Simulation summary

According to PBE, Li3Ag3Sn2 (space group Pmm2) (-2% biaxial strain in the (001) plane) has a mean atomic volume of 18.0 A^3/atom.

At the optB86b-vdW level, Cu2NbTi (space group Pmm2, no. 25) shows a mean atomic volume of 14.7 A^3/atom.

According to PET-OMat-S (machine-learned potential), GeSiO4 (space group C222_1, no. 20) ([001] axis strained uniaxially by +1%) has a mean atomic volume of 15.5 A^3/atom.

According to GFN1-xTB (tight binding), Al4PAs3 (space group Amm2, no. 38) (under biaxial strain of +1.5% in the (001) plane) has a mean atomic volume of 21.8 A^3/atom.

At the PBE level, AlGaO3 (space group Pmn2_1, no. 31) shows a mean atomic volume of 13.9 A^3/atom.

According to LDA, Fe2PCl (space group P4mm, no. 99) (remark: doubtful) has a mean atomic volume of 15.0 A^3/atom.

According to rev-vdW-DF2, GaB3N3As (space group Cm, no. 8) (pressurized to 2 GPa) has a mean atomic volume of 11.6 A^3/atom.

At the LDA level, LuSi2NbO8 (space group I-4m2) (+3% biaxial strain in the (001) plane) shows a mean atomic volume of 11.1 A^3/atom.

According to SevenNet-l3i5 (machine-learned potential), SnCa6GeO2 (space group P4/mmm, no. 123) (under biaxial strain of +2.4% in the (001) plane) has a mean atomic volume of 22.7 A^3/atom.

At the GFN1-xTB (tight binding) level, In3PAs2 (space group Imm2, no. 44) shows a mean atomic volume of 27.5 A^3/atom.

According to r2SCAN, Zn2MgS3 (space group Cc, no. 9) has a mean atomic volume of 20.5 A^3/atom.

At the PET-OMAD-S (machine-learned potential) level, InGaN2 (space group P3m1) (+0.5% uniaxial strain along [0001]) shows a mean atomic volume of 13.5 A^3/atom.

At the PET-OMAD-S (machine-learned potential) level, AlAgK2Cl6 (space group Fm-3m, no. 225) shows a mean atomic volume of 24.5 A^3/atom.

According to rigid-ion Morse (force field), c-ZrO2 (pressurized to 3 GPa) has a mean atomic volume of 10.9 A^3/atom. Experimentally, ZrO2 (Fm-3m) at ambient pressure has a volume of 11.34 Å³/atom (diffraction).

According to CHGNet 0.3.0 (machine-learned potential), TiZrSr2O6 (space group I4/m, no. 87) has a mean atomic volume of 13.3 A^3/atom.

According to MEAM (force field), Ni8CoFe2Mn (space group P4/mmm, no. 123) has a mean atomic volume of 11.2 A^3/atom.

At the PET-OMAD-S (machine-learned potential) level, ScGaP2O8 (space group P-4) shows a mean atomic volume of 17.2 A^3/atom.

At the PW91 level, CsCl-type RhIn shows a mean atomic volume of 16.9 A^3/atom. Experimentally, RhIn (Pm-3m) has a volume of 16.32 Å³/atom (diffraction).

According to PBE, Ta6C2N (space group P312, no. 149) has a mean atomic volume of 13.8 A^3/atom.

At the r²SCAN+rVV10 level, 1T-SnSe2 (space group P-3m1, no. 164) shows a mean atomic volume of 26.4 A^3/atom. Measurements on it find a volume of 25.74 Å³/atom (diffraction).

According to PBE, TiLi8O6 (space group R-3, no. 148) has a mean atomic volume of 8.4 A^3/atom.

At the r2SCAN level, MgCd2ZnTe4 (space group Pm) (at 1.5 GPa) shows a mean atomic volume of 32.1 A^3/atom.

At the vdW-DF level, HfTaC2 (space group P-4m2) (+2% biaxial strain in the (100) plane) shows a mean atomic volume of 15.7 A^3/atom.

At the PBEsol level, MoMnN2 (space group P-6m2, no. 187) (pressurized to 9 GPa) shows a mean atomic volume of 8.8 A^3/atom.